Calculated properties

Formula & Symmetry & experimental value & Theory & Density [g/cm³] & Mean distance to the nearest neighbour [Å] & Lattice constant a [Å] & Mean distance from the Cs site to its 12 nearest neighbours [Å] \\
\hline
cubic Cs$_2$MnF$_6$ & Fm$\bar{3}$m & density = 4.068 g/cm³ (K2PtCl6 type, X-ray density), a = 8.92 Å (powder, Debye-Scherrer X-ray diffraction) & PBEsol & 4.142 & 2.117 & 8.867 & 3.160 \\